tellurantimony (Sb2Te3) was studied in LAK, where its computed E_gap equals 0.17 eV. Measurements on it find a band gap of 0.28 eV.

Co3CuAl2 (P3m1) was studied in v2-sregTM, where its D(E) averaged from about 0.2 eV below to about 0.2 eV above E_F equals 0.645 states/eV per atom, its spin polarization around the Fermi energy equals -36.61 % and its highest spin moment of any atom equals 1.482 Bohr magnetons.

Pb2HfO4 (I4/mmm) (at 12 GPa) was studied in TPSS, where its volume per atom equals 14.3 Å³ per atom.

Hf2PdNi3Al2 intermetallic (P3m1) was studied in DFT-PBEsol, where its volume per atom equals 14.7 Å³ per atom.

Within DFT-HSE06, Sn3CGe2 (P-4m2) ([001] axis strained by +1.5%, remaining dimensions unchanged) is found to have a computed E_gap of 0.00 eV.

C5FeO5 (C2/c) (at 1.5 GPa) was studied in DD-PBE0, where its computed E_gap equals 6.51 eV.

Within DFT-PBEsol, Rb2MgGeS4 (I-42m) is found to have an average electron effective mass of 0.74 mₑ.

Within r2SCAN+D3(BJ), C2Br3N (Cmc2_1) (at p = 3 GPa) is found to have an average electron effective mass of 0.96 mₑ.

Within DFT-PBEsol, Mn2Fe3Co5 intermetallic (P4/mmm) (at p = 6 GPa) is found to have a relative change in volume ΔV/V_0 of -2.484 %.

C4H12Br4CuN2 (C2/c) (at p = 6 GPa) was studied in HSE06+D3, where its volume per atom equals 9.8 Å³ per atom.

Ge3H10Cl2N2O4 (P-1) was studied in TASK, where its average electron effective mass equals 1.31 mₑ.

Within DFT-HSE06, potassium manganese chloride (K3MnCl5) (I4/mcm) (opposite spins on successive (101) layers) (remark: doubtful: it includes the strain energy of another functional's geometry) is found to have a total energy relative to the ferromagnetically initialized calculation of -0.99 meV per Mn atom.

Within DFT-r2SCAN, Y2AuMg (Fm-3m) is found to have a D(E) averaged from about 0.2 eV below to about 0.2 eV above E_F of 0.697 states/eV per atom and an average v_F of 4.150 10⁵ m/s.

indium lanthanum arsenide (In3LaAs2) (P-3m1) was studied in r2SCAN+D3(BJ), where its ΔE_f equals -0.44 eV per atom.

Within DFT (LDA), NbSn3S2Se6 (P2/m) (-1% uniaxial strain parallel to [001]) is found to have a D(E) averaged from about 0.4 eV below to about 0.4 eV above E_F of 0.284 states/eV per atom.

Within DFT-PBEsol, rubidium thallium terbium sulfide (Rb2TlTb3S6) (C2/m) (at p = 1 GPa) is found to have an a-axis lattice constant of 6.909 Å, a length of lattice vector b of 11.96 Å, a unit cell dimension c of 7.779 Å, a D_calc of 5.648 g/cm³, a mean nearest-neighbour distance of 2.846 Å and a shortest Tl–neighbor distance in the first coordination shell of 3.202 Å.

Within DFT-HSE06, uranium bismuth oxide (UBi2O6) (P-3m1) (under biaxial strain of +1% in the (0001) plane) is found to have an average electron effective mass of 3.46 mₑ.

BaScB2O6 (R-3) ([1-100] axis strained by +2%, remaining dimensions unchanged) was studied in DFT (LDA) (remark: doubtful: the cell may not be fully relaxed), where its D(E) averaged from about 0.2 eV below to about 0.2 eV above E_F equals 0.516 states/eV per atom.

Ti3Mo4 intermetallic (I4/mmm) (at p = 5 GPa) was studied in optB88-vdW, where its D(E) averaged from about 0.2 eV below to about 0.2 eV above E_F equals 1.075 states/eV per atom.

Within rVV10, C10H6O6 (C2/c) (at p = 6 GPa) is found to have a volume per atom of 8.1 Å³ per atom. When C10H6O6 (C2/c) at ambient pressure is measured, the volume is 10.47 Å³/atom (296 K, diffraction).

Within optB86b-vdW, Rb2MnI6 (Fm-3m) is found to have a net magnetization of 0.34 μ_B/atom.

cesium mercury telluride (Cs2HgTe2) (C2/m) was studied in mTASK, where its hole effective mass (harmonic mean over directions) equals 0.793 mₑ.

Within optB86b-vdW, PuIn2 (Cmmm) (+2.25% biaxial strain in the (100) plane) (remark: not the ground state) is found to have a net magnetization of 0.00 μ_B/atom.

InSbF6 (C2/m) (-3% uniaxial strain parallel to [100]) was studied in PET-MAD-S 1.6 (machine-learned potential), where its elastic strain energy equals 0.986 meV per atom and its applied uniaxial stress (σ > 0 for tension) equals -0.615 GPa.